Simulation summary

MgMnGe in P4/nmm, no. 129 was studied in MACE-MPA-0 (machine-learned potential), where its average volume per atom equals 16.7 A^3/atom. Experiment gives it a volume of 17.14 Å³/atom (diffraction).
Within r2SCAN+D3(BJ), a substitutional Cd impurity at the In site (CdIn) in Cu$_2$TlInS$_4$ in I$\bar{4}$, no. 82 (1/4 substitution) (remark: doubtful: it includes the strain energy of another functional's geometry) is found to have a substitution energy of 0.45 eV.
Within PET-OMat-S (machine-learned potential), Ga$_2$Al$_2$BN$_5$ in Imm2, no. 44 is found to have a G$_{Hill}$ of 110.2 GPa, a Young's modulus (Voigt–Reuss–Hill average) of 280.4 GPa, a Hill-averaged Poisson ratio of 0.272 and an estimated Vickers hardness (empirical correlation) of 16.65 GPa.
Sr$_2$PdAuIn$_4$ in Amm2, no. 38 was studied in WC, where its calculated energy band gap equals 0.00 eV.
Within WC, the (11-20) surface of La2Au6Al in P-3m1 (9.4 Å film) is found to have a work function of 4.13 eV.
Ba$_3$Y$_4$O$_9$ in R3, no. 146 was studied in DFT (PBEsol), where its ΔE$_f$ equals -3.31 eV atom⁻¹.
Within DFT (PBEsol), the (010) surface of Mg2CdZnSe4 in Cm (10.4 Å film) is found to have a valence band maximum below the vacuum level of 6.00 eV.
A two-dimensional (2D) nanosheet of ZrSnS$_3$Se in Pmn2$_1$, no. 31 (5-layer stack) was studied in HSE06+D3, where its average nearest-neighbor distance equals 2.566 Å, its z$_{max}$ − z$_{min}$ of the atomic positions equals 27.85 Å and its avg. interlayer spacing equals 6.194 Å.
A neutral Zn vacancy (next to 5 Ni, 8 Zn and 1 Zr) in ZrNi5Zn7 in C2 (26-atom cell, from the pure elements) was studied in SevenNet-l3i5 (machine-learned potential), where its E$_f$ equals 1.36 eV.
Within DFT (PBEsol), a (11$\bar{2}$0)-oriented surface of LaTlSeTe in R3m, no. 160 (8.9-Å-thick slab) is found to have a surface energy σ of 0.53 J/m^2.
A substitutional Re impurity at the W site (ReW) in WAlO$_4$ in Cmmm, no. 65 (1/4 substitution) was studied in r2SCAN meta-GGA, where its a equals 6.317 Å, its length of lattice vector b equals 6.644 Å, its c equals 2.831 Å, its average nearest-neighbor distance at the 6-coordinate dopant site equals 1.971 Å and its relative variation of the volume per atom equals 0.021 %.
Within r2SCAN meta-GGA, CrAlF$_6$ in R$\bar{3}$, no. 148 is found to have a largest single-site spin moment (m$_{max}$) of 2.554 μB.
The neutral N vacancy (VN) (next to 1 Al and 3 In) in ScIn$_4$AlN$_6$ in C2, no. 5 (36-site supercell) was studied in HSE06 hybrid DFT, where its calculated max. energy gap near E$_F$ equals 1.955 eV and its calculated E$_{LUMO}$ − E$_{HOMO}$ equals 0.000 eV.
Within MACE-MPA-0 (machine-learned potential), VPd$_2$Au in R3m, no. 160 is found to have a G$_{Hill}$ of 35.72 GPa, a Young's modulus (Voigt–Reuss–Hill average) of 99.07 GPa, a single-crystal elastic constant C11 of 203.6 GPa, a single-crystal elastic constant C12 of 132.4 GPa, a single-crystal elastic constant C13 of 101.4 GPa and a single-crystal elastic constant C33 of 234.9 GPa.
A neutral Ni-on-Si antisite in Ni9ZnSi2 in P4/mmm (48-atom cell) was studied in r2SCAN meta-GGA, where its average nearest-neighbor outward relaxation at the defect site equals 0.016 Å and its greatest distance moved by any host atom equals 0.027 Å.
Within DFT (PBEsol), a substitutional Cl impurity at the B site (ClB) in AlB2-type molybdenum diboride (1/16 substitution) is found to have a substitution energy of 4.97 eV.
ordered Cs$_{0.25}$Li$_{0.75}$Ta$_{0.5}$Nb$_{0.5}$S$_3$ in C2/m, no. 12 was studied in HSE06 hybrid DFT (remark: doubtful: the cell and its end members may not have kept one structure), where its CsLi$_3$Ta$_4$S$_{12}$–CsLi$_3$Nb$_4$S$_{12}$ mixing energy (Im$\bar{3}$ endmembers as reference) equals -0.146 meV/atom.
Ta3NbV in C2/m was studied in DFT (PBEsol), where its density of states within about 0.4 eV of the Fermi energy equals 1.383 states/eV per atom, its G$_{Hill}$ equals 57.98 GPa, its Young's modulus (Voigt–Reuss–Hill average) equals 158.5 GPa and its Hill-averaged Poisson ratio equals 0.366.
Mg$_2$Cd$_2$Zn$_2$Se$_5$S in C2, no. 5 was studied in DFT (PBEsol), where its average distance from S to its 4 nearest neighbors equals 2.415 Å and its average distance from Se to its 4 nearest neighbors equals 2.554 Å.
As substituting for Ga in Nb2GaC MAX phase in P63/mmc (1 in 8) was studied in AM05, where its density of states within about 0.4 eV of the Fermi energy equals 0.434 states/eV per atom.
The (001) surface of W2P3 in C2/m (7.6 Å film) was studied in vdW-DF, where its work function equals 4.66 eV.
A neutral La-on-Ca antisite in CaLaZn in I4mm (27-atom cell, from the pure elements) was studied in DFT (PBEsol), where its E$_f$ equals 0.02 eV.
Ir$_5$Rh$_4$ in I4/mmm, no. 139 was studied in MACE-MPA-0 (machine-learned potential), where its average volume per atom equals 14.2 A^3/atom.
A (110)-oriented surface of BaIn$_3$Bi$_2$ in C2/m, no. 12 (15.9-Å-thick slab) was studied in HISS (remark: doubtful: it includes the strain energy of another functional's geometry), where its surface energy σ equals 0.32 J/m^2.
A (100)-oriented surface of EuCuGa$_3$ in I4mm, no. 107 (8.4-Å-thick slab) was studied in HISS (remark: not the ground state; doubtful), where its density of states within about 0.2 eV of the Fermi energy equals 0.421 states/eV per atom and its spin polarization P close to the Fermi level equals 19.48 %.
A two-dimensional (2D) nanosheet of PdV$_2$Te$_6$ in C2/m, no. 12 (2-layer stack) was studied in DFT-LDA, where its net spin moment equals 0.24 μ_B/atom.
A (001)-oriented surface of TiAu$_2$Zn$_2$ in Cmcm, no. 63 (8.6-Å-thick slab) was studied in PET-MAD-S 1.6 (machine-learned potential), where its surface energy σ equals 1.41 J/m^2.
Within r2SCAN meta-GGA, Ta$_8$Ge$_5$ in R$\bar{3}$m, no. 166 is found to have a density of states within about 0.4 eV of the Fermi energy of 0.541 states/eV per atom.
NiPt in P2/m, no. 10 was studied in DFT (PBEsol), where its density of states within about 0.4 eV of the Fermi energy equals 1.490 states/eV per atom, its spin polarization P close to the Fermi level equals -39.07 % and its largest single-site spin moment (m$_{max}$) equals 0.745 μB. When Ni0.5Pt0.5 (alloy, Fm-3m) is measured, the ordered moment is 0.28 μB (for Ni, magnetic diffuse neutron scattering).
A (001)-oriented surface of Hf$_3$CoGe$_2$ in Pnma, no. 62 (5.1-Å-thick slab) was studied in r2SCAN meta-GGA, where its average nearest-neighbor distance equals 2.508 Å, its film thickness t from the outermost nuclear positions equals 3.886 Å and its minimum nearest-neighbour distance equals 2.348 Å.
Within r2SCAN meta-GGA, Rb$_2$LiRhH$_6$ in P$\bar{3}$m1, no. 164 is found to have a calculated max. energy gap near E$_F$ of 3.616 eV and a calculated E$_{LUMO}$ − E$_{HOMO}$ of 3.616 eV.
Within DFT (PBEsol), a (100)-oriented surface of NbPt in Pmma, no. 51 (9.2-Å-thick slab) is found to have a surface energy σ of 2.43 J/m^2.